Task: estimate the PBE+D3 result for Cu2HgSnS4 (space group I-4) (remark: doubtful: it includes the strain energy of another functional's geometry).
Answer: energy relative to the I-42m structure 1.80 meV/atom

Task: estimate the PBE result for rhombohedral LaGaO3 (space group No. 167) (+1.2% isotropic strain within the (0001) plane).
Answer: volume 12.4 Å³ per atom
Experiment gives unstrained LaGaO3 (R-3c) a volume of 11.91 Å³/atom (diffraction).

Q: What does LDA give for WMoSi4 (space group C2/m)?
A: The shortest distance from Mo to its first shell of neighbours is 2.589 Å and the longest distance from Mo to its first shell of neighbours is 2.606 Å.

Q: What does PBEsol give for La4CuAlO8 (space group No. 12) (-2.4% isotropic strain within the (010) plane)?
A: The longest distance from Al to its first shell of neighbours is 1.826 Å and the strain normal to the (010) plane is 2.304 %.

Task: estimate the PBEsol result for Li8HfO6 (space group R-3) (remark: doubtful).
Answer: mean electron effective mass 1.49 electron masses

Q: What does RPBE give for PtPb3Se3Te (space group P4/mmm)?
A: The density of states within about 0.2 eV of the Fermi level is 0.379 states/eV per atom.

Q: What does PBEsol give for Ag (space group Fm-3m)?
A: The volume is 16.7 Å³ per atom.
Measurements on Ag (Fm-3m) find a volume of 16.87 Å³/atom (diffraction).

Q: What does HSE06@PBE give for GaAl3N4 (space group No. 6) (Pm configuration, 33% heteroatomic pairs)?
A: The calculated band gap is 4.87 eV.
When Al0.75Ga0.25N (alloy, wurtzite, P63mc) is measured, the band gap is 5.25 eV (film, 300 K, deep-UV photoluminescence).

Q: What does PBEsol give for Zn6S3SeTe2 (space group No. 156) (+0.8% isotropic strain within the (0001) plane)?
A: The lattice constant a is 4.018 Å, the lattice constant c is 19.58 Å, the density is 4.990 g/cm³, the mean distance to the nearest neighbour is 2.395 Å, the shortest distance from Se to its first shell of neighbours is 2.429 Å and the longest distance from Se to its first shell of neighbours is 2.458 Å.

Q: What does GFN1-xTB (tight binding) give for HfTi5N6 (space group No. 10)?
A: The shear modulus (Hill average) is 109.8 GPa, the Young's modulus (Hill average) is 283.1 GPa, the Poisson's ratio (Hill average) is 0.289, the longitudinal speed of sound in a polycrystal is 7.034 km/s, the transverse speed of sound in a polycrystal is 3.829 km/s and the elastic Debye temperature is 605.2 K.

Q: What does r2SCAN give for HfTiPt2S8 (space group No. 12)?
A: The hole mass (harmonic mean over directions) is 0.567 m_e.

Q: What does PET-MAD-S 1.6 (machine-learned potential) give for fluorite-type BaBr2?
A: The longitudinal speed of sound in a polycrystal is 3.013 km/s, the transverse speed of sound in a polycrystal is 1.538 km/s and the elastic Debye temperature is 152.1 K.

Q: What does MACE-MPA-0 (machine-learned potential) give for RuNiCu2 (space group No. 25)?
A: The shear modulus (Hill average) is 64.13 GPa, the Young's modulus (Hill average) is 170.4 GPa, the Poisson's ratio (Hill average) is 0.329, the longitudinal speed of sound in a polycrystal is 5.096 km/s, the transverse speed of sound in a polycrystal is 2.574 km/s and the elastic Debye temperature is 372.2 K.

Task: estimate the PET-MAD-S 1.6 (machine-learned potential) result for WGe2SiO8 (space group No. 35).
Answer: shear modulus (Hill average) 134.8 GPa and Young's modulus (Hill average) 338.6 GPa

Task: estimate the PBE result for BeZnO2 (space group P3m1) (-1.5% uniaxial strain along [1-100]) (remark: without LO-TO splitting).
Answer: highest zone-center phonon frequency 823 cm⁻¹

Q: What does r2SCAN give for CoNi4Si10 (space group No. 166) (ε = -2.25% along [0001], all other strain components zero)?
A: The mean distance to the nearest neighbour is 2.273 Å, the shortest distance from Ni to its first shell of neighbours is 2.267 Å and the longest distance from Ni to its first shell of neighbours is 2.332 Å.

Task: estimate the PBE result for Na4AgCl5 (space group No. 71).
Answer: longest distance from Na to its first shell of neighbours 2.853 Å

Task: estimate the GLLB-SC result for Ge4S2SeTe (space group No. 6).
Answer: mean electron effective mass 0.51 electron masses

Task: estimate the PBEsol result for SnS (space group No. 62) (-1.5% isotropic strain within the (100) plane).
Answer: energy relative to the unstrained cell 3.393 meV/atom and mean in-plane stress, positive in tension -1.544 GPa

Task: estimate the SevenNet-0 (machine-learned potential) result for NbMoN2 (space group No. 166) (remark: doubtful: it relaxed to a cell whose proportions differ from the given one's by over 8%).
Answer: volume 10.5 Å³ per atom

Task: estimate the PBEsol result for Ta2W2MoN5 (space group No. 5) (P = 4 GPa).
Answer: calculated band gap 0.00 eV

Task: estimate the PBE result for Ta2ZnPb (space group No. 47).
Answer: density 13.80 g/cm³, mean distance to the nearest neighbour 2.835 Å, lattice constant a 2.969 Å, lattice constant b 4.335 Å, lattice constant c 5.933 Å and mean distance from the Pb site to its 12 nearest neighbours 3.044 Å

Q: What does PBEsol+D3 give for BPS4 (space group No. 23) ((001) plane strained biaxially by +3.6%, remaining dimensions unchanged) (remark: without LO-TO splitting)?
A: The highest zone-center phonon frequency is 716 cm⁻¹.

Task: estimate the PBE+U result for Bi2Mn4O11 (space group C2/m).
Answer: net magnetic moment 0.00 μB per atom

Task: estimate the RPBE result for cubic RbPbI3 (space group Pm-3m).
Answer: hole mass (harmonic mean over directions) 0.186 m_e, shear modulus (Hill average) 5.77 GPa, Young's modulus (Hill average) 15.04 GPa, elastic constant C11 29.69 GPa and elastic constant C12 4.36 GPa

Q: What does PBE give for VPO5 (space group No. 129) (remark: doubtful: it includes the strain energy of another functional's geometry)?
A: The formation energy is -2.14 eV per atom.
In experiments on VPO5 (phase not stated), the formation enthalpy is -1658.5 kJ/mol (298 K).

Task: estimate the MACE-MPA-0 (machine-learned potential) result for HfZr2Nb2N5 (space group No. 160) (-0.8% isotropic strain within the (0001) plane).
Answer: volume 11.5 Å³ per atom

Q: What does PBE give for Si2CGe (space group No. 156) (-1.5% isotropic strain within the (0001) plane)?
A: The density of states within about 0.4 eV of the Fermi level is 0.210 states/eV per atom and the mean in-plane stress, positive in tension is -3.505 GPa.

Q: What does PET-OMat-S (machine-learned potential) give for ZrTaTi2Si4 (space group No. 47)?
A: The formation energy is -0.44 eV per atom.

Task: estimate the PBEsol result for PtNiGeSi (space group Pm).
Answer: density of states within about 0.2 eV of the Fermi level 0.260 states/eV per atom

Q: What does HSEsol give for naquite (FeSi) (remark: doubtful: the step to a band edge, which was taken from another method's bands, may not hold here)?
A: The calculated band gap is 1.32 eV.
As measured, FeSi (P213) has a band gap of 0.06 eV (cubic, single crystal, electrical resistivity).

Q: What does PBE+U give for Ag3NiO3 (space group No. 136)?
A: The net magnetic moment is 0.00 μB per atom.